First-principles data

compound & symmetry & case & experiment & functional & remark & result \\
\hline
Mg4RbAs3 & P4/mmm & - & - & r²SCAN+D4 & doubtful: it includes the strain energy of another functional's geometry & heat of formation -0.81 eV atom⁻¹ \\
Li2BaTe2 & I4/mmm & - & - & MACE-MPA-0 (machine-learned potential) & - & lowest optical phonon frequency at Γ (imaginary shown as negative) 54.62 cm^-1 \\
MgLa2Ca & P4mm & using the CaLa2Zn cell parameters & - & HISS & - & DOS within ~0.2 eV of E_F 1.011 states/eV per atom; average Fermi velocity 2.825 10⁵ m/s \\
Ni3Ru3WMo2Nb3 & P-1 & - & - & SevenNet-l3i5 (machine-learned potential) & - & Hill shear modulus 23.71 GPa; isotropic Young's modulus in the Voigt–Reuss–Hill (VRH) scheme 68.64 GPa; highest zone-center phonon frequency of the computed cell 211.2 cm^-1; formation energy referenced to the Pmmm phases of NbMoRuNi and NbWRuNi -1.055 meV atom⁻¹; Poisson's ratio (Voigt–Reuss–Hill average) 0.447; longitudinal wave speed c_L in a polycrystal 4.838 km s⁻¹ \\
Mn2PrSi2 & I4/mmm & - & - & HSE & - & net magnetization 1.81 Bohr magnetons per atom \\
In3AlCa2O8 & Pm & - & - & HSE & - & electron effective mass m* 0.34 m₀ \\
TaScSrBaO6 & Cm & - & - & HSE06+BSE & - & E_B of the lowest-lying direct exciton 0.513 eV; RI at 589 nm (incl. excitons) 2.241 \\
AlPd & P213 & ε_biax = -1% in the (001) plane & - & GGA-PBEsol & - & lowest optical phonon frequency at Γ (imaginary shown as negative) 128.3 cm^-1 \\
Zr3CuN4 & I4/mmm & - & - & HSE & - & DOS within ~0.2 eV of E_F 0.196 states/eV per atom \\
BiKSeTe & R3m & - & - & r²SCAN & - & D_calc 5.582 g/cm3; average nearest-neighbor distance ⟨d_NN⟩ 3.113 Å; a 4.422 Å; cell length c 23.96 Å; ⟨d_NN⟩ (K site, 6-fold coordination) 3.431 Å \\
W3Zn2CdGa6 & Fmmm & - & - & HSE & - & heat of formation 0.13 eV atom⁻¹ \\
Al6C3Te2S & C2 & - & - & GGA-PBEsol & - & cell volume per atom 17.4 Å^3/atom \\
Cd2OS & Pnma & - & - & r²SCAN+rVV10 & doubtful: it relaxed to a cell whose proportions differ from the given one's by over 8% & heat of formation -0.97 eV atom⁻¹ \\
HfZr4 & Immm & - & - & r²SCAN+SOC & - & DOS within ~0.2 eV of E_F 0.813 states/eV per atom \\
Al2MgSe4 & I-4 & - & - & r²SCAN+D3(BJ) & - & lowest optical phonon frequency at Γ (imaginary shown as negative) 85.67 cm^-1; average high-frequency dielectric constant 4.998; n_avg (long-wavelength limit, mean over directions) 2.236; linear birefringence (e-ray index minus o-ray index) 0.034 \\
LiNaTeO4 & I-4 & - & - & r²SCAN & doubtful & harmonic average of the effective mass of holes over crystal directions 7.649 m₀ \\
Zn2Cd3S3Se2 & R3m & - & - & HSE & - & calculated E_g (direct) 2.159 eV \\
SnCu3 & P63/mmc & ε_biax = +3% in the (11-20) plane & - & GGA-PBEsol & - & lowest optical phonon frequency at Γ (imaginary shown as negative) 86.36 cm^-1 \\
Na4RbCs3Se2Te2 & I4mm & - & - & r²SCAN & - & cell volume per atom 36.4 Å^3/atom \\
PbSn2Si & I-42d & uniaxial strain ε = -1% along [110] & - & AM05 & - & DOS within ~0.2 eV of E_F 0.075 states/eV per atom \\
CaSWO6 & P3 & - & - & GGA-PBEsol & - & D_calc 4.861 g/cm3; average nearest-neighbor distance ⟨d_NN⟩ 1.734 Å; a 5.253 Å; cell length c 5.032 Å; ⟨d_NN⟩ (Ca site, 9-fold coordination) 2.669 Å \\
PtSe & P42/mmc & - & - & r²SCAN & - & heat of formation -0.38 eV atom⁻¹ \\
Ta3PtN & Pm-3m & - & - & SevenNet-0 (machine-learned potential) & - & longitudinal wave speed c_L in a polycrystal 4.581 km s⁻¹; transverse wave speed c_T in a polycrystalline solid 2.055 km s⁻¹; elastic Debye temperature θ_D 279.3 K \\
V2CGe & P63/mmc & applied [1-100]–[11-20] shear of +1.12% & unstrained V2CGe (P63/mmc): resistivity = 21 μΩ cm (295 K) & GGA-PBEsol & - & ρ(300 K) 22.7 uOhm cm \\
Al4RuZr5 & P4/mmm & - & - & GGA-PBEsol & - & DOS within ~0.2 eV of E_F 0.733 states/eV per atom \\
K3RbCs2TeS2Se3 & P1 & - & - & GGA-PBEsol & - & cell volume per atom 37.5 Å^3/atom \\
InYKCsCl6 & R3 & - & - & r²SCAN & doubtful & harmonic average of the effective mass of holes over crystal directions 1.144 m₀ \\
LuNbSi & P4/nmm & - & - & GGA-PBEsol & - & D_calc 8.552 g/cm3; average nearest-neighbor distance ⟨d_NN⟩ 2.767 Å; a 3.916 Å; cell length c 7.494 Å; ⟨d_NN⟩ (Lu site, 13-fold coordination) 3.213 Å \\
Ni7Ag & P4/mmm & - & - & GGA-PBEsol & without LO-TO splitting & top zone-centre optical mode 293 cm^-1 \\
In2SeS & Cm & -1% uniaxial strain along [010] & - & MACE-MPA-0+D3(BJ) (machine-learned potential) & - & E_strain 0.448 meV atom⁻¹; uniaxial normal stress (compression negative) -0.576 GPa \\
TaHf3CN3 & Immm & - & - & r²SCAN & - & ρ(300 K) 24.3 uOhm cm \\
LiAgMoO4 & I-4 & - & - & LDA & doubtful & electron effective mass m* 2.27 m₀ \\